{"compound": "Ti2MoSn", "space_group": "Ama2", "method": "r2SCAN+SOC", "volume [Å³ per atom]": 17.2}
{"compound": "Ti2Si5C7", "space_group": "R3m", "method": "WC", "computed band gap [eV]": 1.08}
{"compound": "RbBiIn2Cl6", "space_group": "R3", "method": "WC", "remark": "doubtful: it includes the strain energy of another functional's geometry", "formation energy [eV per atom]": -1.12}
{"compound": "Sr2HgF6", "space_group": "Immm", "method": "PBEsol", "bulk modulus [GPa]": 81}
{"compound": "MgCdGe2BiAs3", "space_group": "P1", "method": "PET-OMat-S (machine-learned potential)", "formation energy [eV per atom]": -0.08}
{"compound": "LaLu2In", "space_group": "P4/mmm", "method": "r²SCAN", "bulk modulus [GPa]": 43}
{"compound": "Li2PdO2", "space_group": "Immm", "experiment": "volume 10.41 Å³/atom (diffraction)", "method": "r2SCAN+rVV10", "volume [Å³ per atom]": 10.2}
{"compound": "Al4PAs3", "space_group": "Pmm2", "method": "r²SCAN", "volume [Å³ per atom]": 22.3}
{"compound": "SrGe2", "space_group": "R-3m", "method": "PBEsol", "remark": "doubtful", "resistivity at 300 K [μΩ cm]": 37.3}
{"compound": "Nb4V3Mo2", "space_group": "P-3m1", "method": "PBEsol", "volume [Å³ per atom]": 15.5}
{"compound": "Zn2PbO4", "space_group": "Cmmm", "method": "HSE06", "volume [Å³ per atom]": 12.6}
{"compound": "Na3TeF", "space_group": "Pm-3m", "system": "(001)-plane biaxial strain: -0.8%", "method": "WC", "energy relative to the unstrained cell [meV/atom]": 0.549, "mean in-plane stress, positive in tension [GPa]": -0.537}
{"compound": "La6Sb3Se2S", "space_group": "C2/m", "method": "TM", "volume [Å³ per atom]": 30.7}
{"compound": "Y4LaAl5", "space_group": "P4/mmm", "method": "AM05", "computed band gap [eV]": 0.00}
{"compound": "W3Rh5", "space_group": "Amm2", "system": "at 3 GPa", "method": "r²SCAN", "density of states within about 0.2 eV of the Fermi level [states/eV per atom]": 0.758}
{"compound": "α-Li2O", "system": "(110)-plane biaxial strain: +1.6%", "experiment": "unstrained Li2O (Fm-3m): volume 8.22 Å³/atom (diffraction)", "method": "PBEsol", "volume [Å³ per atom]": 8.2}
{"compound": "BaAg2Sn2", "space_group": "I4/mmm", "system": "+1.5% biaxial strain in the (100) plane", "method": "HISS", "computed band gap [eV]": 0.00}
{"compound": "Mg4SnSiO8", "space_group": "P3m1", "method": "PBEsol", "bulk modulus [GPa]": 107}
{"compound": "MnSi4", "space_group": "Im-3m", "system": "on the lattice of MnGe4", "method": "HSE06", "remark": "doubtful", "lowest optical phonon at the zone centre (negative if imaginary) [cm⁻¹]": -139.5}
{"compound": "Hf3TaN4", "space_group": "Pmm2", "system": "+1.5% uniaxial deformation along [100]", "method": "HSE06", "density of states within about 0.2 eV of the Fermi level [states/eV per atom]": 0.270}
{"compound": "Rb2SrCdCl6", "space_group": "Fm-3m", "method": "PBEsol+D3(BJ)", "bulk modulus [GPa]": 31}
{"compound": "SrNi2B2N", "space_group": "I4/mmm", "system": "on the lattice of SrRh2B2N", "method": "HSE06", "density of states within about 0.2 eV of the Fermi level [states/eV per atom]": 0.376}
{"compound": "CoMgSb", "space_group": "F-43m", "method": "r²SCAN", "volume [Å³ per atom]": 18.0}
{"compound": "K2SeI4", "space_group": "I4/mmm", "system": "+3.38% shear strain between [001] and [110]", "method": "DD-r2SCANH", "computed smallest direct gap [eV]": 3.218}
{"compound": "MgZr3Au2NiAl2", "space_group": "Amm2", "system": "constrained to the MgZr3Ir2NiAl2 lattice", "method": "AM05", "density of states within about 0.2 eV of the Fermi level [states/eV per atom]": 0.650}
{"compound": "Pt3Rh", "space_group": "Pm-3m", "method": "HSE06", "volume [Å³ per atom]": 14.7}
{"compound": "MgSO4", "space_group": "I-4", "system": "+0.5% uniaxial deformation along [001]", "method": "r²SCAN", "energy relative to the unstrained cell [meV/atom]": 0.001, "uniaxial stress, positive in tension [GPa]": 0.084}
{"compound": "TiSi3C4", "space_group": "Cm", "method": "MACE-MPA-0 (machine-learned potential)", "formation energy [eV per atom]": -0.12}
{"compound": "RbLiCdTe2", "space_group": "I-4m2", "method": "LDA", "mean electron effective mass [electron masses]": 0.14}
{"compound": "Ta2NbMo3", "space_group": "P4/mmm", "method": "LDA", "remark": "doubtful: it includes the strain energy of another functional's geometry", "formation energy [eV per atom]": -0.15}
{"compound": "KAg2InCl6", "space_group": "R-3", "method": "r²SCAN", "computed smallest direct gap [eV]": 2.957}
{"compound": "SrMn2Sb2", "space_group": "P-3m1", "system": "-2% biaxial strain in the (0001) plane", "method": "r²SCAN", "remark": "not the ground state; doubtful: it relaxed to a cell whose proportions differ from the given one's by over 8%", "net magnetic moment [μB per atom]": 1.97}